PBEsol run on Pt3Se4S4 (R3) finished: heat of formation = -0.2 eV atom⁻¹
PET-OMat-S (machine-learned potential) run on LiHfIrGe (F-43m) finished: V/N = 15 A^3/atom
r2SCAN run on lanthanum hafnium oxide (La2Hf2O7) (C2/m) finished: mean Hf-site bond distance (CN = 4) = 1.977 Å
HSE06 run on InGa3N4 (Pmm2), at 16 GPa finished: computed lowest direct bandgap = 2.481 eV; vs experiment: In0.25Ga0.75N (alloy, wurtzite, P63mc): band gap 2.71 eV (film, spectroscopic ellipsometry)
PBEsol run on Sr6Ca2N4Se (R3m), +1.6% biaxial strain in the (0001) plane finished: lowest zone-center optical phonon frequency (negative if imaginary) = 59.98 1/cm
GW (G0W0 from PBEsol) run on Cd2SSe (P-4m2) finished: computed band gap = 1.4 eV
HSE06 run on Nb8AsP7 (Cmm2) finished: heat of formation = -1.1 eV atom⁻¹
optB86b-vdW run on La2Ni2AsSb (Amm2) finished: electronic density of states near the Fermi level (within about 0.4 eV) = 0.590 states/eV per atom
mBEEF run on MgSc2ZrO (P4/mmm) finished: V/N = 18 A^3/atom
PET-MAD-S 1.6 (machine-learned potential) run on KRb3Tl2I6 (C2) finished: heat of formation = -1.5 eV atom⁻¹
LDA run on hcp Fe (P63/mmc), +1.5% biaxial strain in the (11-20) plane, other dimensions held (remark: without LO-TO splitting) finished: highest optical phonon frequency at Γ = 319 1/cm
AM05 run on NbCoGa2 (P4/mmm), -3% uniaxial strain along [100] finished: electronic density of states near the Fermi level (within about 0.2 eV) = 0.544 states/eV per atom, average electron speed at the Fermi level = 3.702 10⁵ m/s, degree of spin polarisation around EF = 12.98 %, maximum spin magnetic moment on a single atom = 0.313 μ_B